Computed values

compound  space group  experiment  functional  formation energy from the elements [eV atom⁻¹]
rhombohedral LiLuSTe  R-3m  -  DFT-r2SCAN  -1.71
Al2MgO4 spinel  Fd-3m  formation enthalpy -2299 kJ/mol, or -3.404 eV/atom (298 K, NIST-JANAF thermochemical tables)  DFT-r2SCAN  -3.26
Ba3SrTa2Se9  P-3m1  -  DFT-PBEsol  -1.33
TiPt3  I4/mmm  -  rMS-RPBEl  -0.89